[DD-RSH-CAM with spin-orbit coupling] Y2BeAlBO7 (P21): theoretical electronic band gap = 8.6 eV
[r²SCAN+U] double perovskite Ba2NiMoO6 (Fm-3m): bulk modulus K = 144 GPa
[r2SCAN] Ti2SiN (P6_3/mmc): electron–phonon coupling constant times mean square phonon energy (r2SCAN, including any spin–orbit correction) = 446 meV², r2SCAN logarithmically averaged phonon energy ħω_log, with the spin-orbit coupling correction if any = 30.6 meV, Jd (clean limit) = 0.00 MA/cm²
[r²SCAN+rVV10, for the best-conducting or the mean polarisation] YNi2Ge2 (I4/mmm) (remark: above a zero of ε1 at 1.95 eV that is too damped to count): ħω_p of the lowest plasmon (most conductive polarisation or polarisation average) = 16.25 eV
[PBEsol] double perovskite La2ZnTiO6: theoretical electronic band gap = 2.9 eV; vs experiment: band gap = 3.9 eV (powder, diffuse reflectance)
[r²SCAN+rVV10, for the best-conducting or the mean polarisation] Y4P3S (I4/mmm): ħω_p of the lowest plasmon (most conductive polarisation or polarisation average) = 1.27 eV
[r²SCAN+rVV10] Na2ZnSnO4 (P2/m): formation energy = -1.9 eV atom⁻¹
[HSE06] AgHg2GaS4 (I-42m): theoretical direct band gap = 1.19 eV, calculated density = 6.16 g/cm^3, ΔE vs. competing phases = 2 meV per atom
[r²SCAN+rVV10] AgMg3Se4 (Pm-3m): theoretical electronic band gap = 0.0 eV
[r2SCAN] AgAl3 (Pmmn): G = 52 GPa, tensile modulus = 133 GPa
[r2SCAN] Sc5NbN6 (C2/m): formation energy = -2.1 eV atom⁻¹
[r2SCAN] Mn2Co3Si (P63/mmc): theoretical electronic band gap = 0.0 eV